First-principles data

- CdSO3 in P21/m: SevenNet-0 (machine-learned potential) (remark: doubtful: it relaxed to a cell whose proportions differ from the given one's by over 8%) formation energy -1.22 eV per atom
- tetragonal Ruddlesden-Popper Hf2O7Sr3 in I4/mmm, biaxially strained by +1.6% in the (001) plane: PW91 calculated smallest direct gap 3.718 eV
- trigonal Ge3O9Sn2Zr in P-3m1: PBE hole mass (harmonic mean over directions) 1.814 m_e
- rhombohedral Sn2ZrTiO6 (tin zirconium titanium oxide) in R3m: rSCAN (remark: doubtful: it includes the strain energy of another functional's geometry) formation energy -2.60 eV per atom
- rhombohedral Mn3Ni4AgO12 (manganese nickel silver oxide) in R-3: r2SCAN net magnetic moment 0.70 μB per atom
- rhombohedral Ga5AlN6 (gallium aluminum nitride) in R3, +1% uniaxial strain parallel to [0001]: r²SCAN+D3(BJ) mean electron effective mass 0.21 electron masses
- TaNb3N4 in P-6m2, +1.5% uniaxial strain along [0001], other dimensions held: PBEsol mean distance to the nearest neighbour 2.220 Å, shortest distance from N to its first shell of neighbours 2.215 Å, longest distance from N to its first shell of neighbours 2.238 Å
- tetragonal PbZnO2 (lead zinc oxide) in P4/nmm, biaxially strained by +2% in the (001) plane: r2SCAN calculated smallest direct gap 1.385 eV
- trigonal C2SiZr in P3m1: PET-OMAD-S (machine-learned potential) bulk modulus 162 GPa
- monoclinic YSc3Al2N6 (yttrium scandium aluminum nitride) in Cm: PBE hole mass (harmonic mean over directions) 0.466 m_e
- trigonal CuILuP in P3m1: mBJ (remark: doubtful) hole mass (harmonic mean over directions) 1.285 m_e
- M'-type yttrium tantalate, relaxed from P2/c: WC calculated smallest direct gap 4.377 eV [observed: YTaO4 (C2/c): band gap = 5.0 eV (transmittance)]